Task: estimate the mBJ result for CuSO4·5H2O [P-1] (on the r2SCAN+rVV10 structure).
Answer: calculated smallest direct gap 3.53 eV

Q: What does PBE+D3 give for LiMgVO4 [Cmcm]?
A: The mean atomic volume is 10.7 Å3/atom.
In the lab, it shows a volume of 10.80 Å³/atom (293 K, diffraction).

Task: estimate the PBEsol result for Ta$_{2}$AlC MAX phase.
Answer: shear modulus of a randomly oriented polycrystal 131 GPa, polycrystalline Young's modulus E 323 GPa, isotropic Poisson's ratio 0.237, elastic constant C$_{11}$ 360 GPa, elastic constant C$_{12}$ 122 GPa and elastic constant C$_{13}$ 135 GPa
In the lab, it shows a shear modulus of 121 GPa (211 MAX phase), a Young's modulus of 292 GPa (polycrystal, experiment) and a Poisson's ratio of 0.2 (211 MAX phase).

Q: What does RPBE give for åkermanite (dicalcium magnesium disilicate)?
A: The elastic constant C$_{33}$ is 128 GPa, the elastic constant C$_{44}$ is 13.7 GPa and the elastic constant C$_{66}$ is 57.0 GPa.
Experiment gives it a C33 of 151 GPa (295 K, piezoelectric resonance), a C44 of 30 GPa (295 K, piezoelectric resonance) and a C66 of 54 GPa (295 K, piezoelectric resonance).

Q: What does r2SCAN+D3 give for chalcopyrite ZnGeAs2 [I-42d]?
A: The mean atomic volume is 22.2 Å3/atom.
In experiments on it, the volume is 22.40 Å³/atom (diffraction).

Task: estimate the AM05 result for MnAl2O4 spinel [Fd-3m].
Answer: lattice parameter along the a axis 8.201 Å
Experiment gives it a = 8.271 Å (spinel).

Q: What does G₀W₀@r2SCAN, plus r2SCAN's shift by spin-orbit coupling give for CsPbI$_{2}$Br [Pnma, No. 62] (geometry from r2SCAN plus rVV10 nonlocal correlation)?
A: The calculated smallest direct gap is 2.16 eV.

Q: What does MS2 give for CaTiSiO5 [C2/c]?
A: The mean atomic volume is 11.5 Å3/atom.
In the lab, it shows a volume of 11.49 Å³/atom (diffraction).

Q: What does MS2 give for Mo2C [Pbcn]?
A: The lattice parameter along the a axis is 4.723 Å, the cell length b is 6.024 Å and the c-axis lattice parameter is 5.188 Å.
Experimentally, it has a = 4.731 Å (powder XRD, on the paper's own axes).

Task: estimate the PBE result for ScCu$_{2}$ [I4/mmm, No. 139].
Answer: formation energy -0.26 eV atom⁻¹

Q: What does B3LYP give for Ni3Si [Pm-3m]?
A: The formation energy is -0.29 eV atom⁻¹.
Experimentally, Ni3Si (Pm-3m) has a formation enthalpy of -149.1 kJ/mol (298 K).

Q: What does vdW-DF3-opt2 give for AlB2-type manganese diboride?
A: The lattice parameter along the a axis is 2.987 Å and the c-axis lattice parameter is 2.935 Å.
When MnB2 (P6/mmm) is measured, a = 3.009, c = 3.039 Å.

Q: What does PBEsol give for CsDyCdSe3 [Cmcm]?
A: The formation energy is -1.36 eV atom⁻¹.

Task: estimate the HSE06 result for willemite-type zinc orthogermanate (with r2SCAN cell and atomic positions).
Answer: calculated electronic band gap 4.07 eV
As measured, Zn2GeO4 (R-3) has a band gap of 4.6 eV (willemite).

Q: What does r2SCAN+U with independent particles and HSE06's gap, at 589 nm give for perovskite potassium trifluorocobaltate(II) (r2SCAN+U relaxed structure)?
A: The n is 1.51 and the optical birefringence is 0.00208.
When KCoF3 (Pm-3m) is measured, the refractive index is 1.468 (powder, at 589 nm, grain immersion).

Q: What does r2SCANh give for monoclinic zirconium(IV) oxide?
A: The mean atomic volume is 11.7 Å3/atom.
In the lab, it shows a volume of 11.88 Å³/atom (diffraction).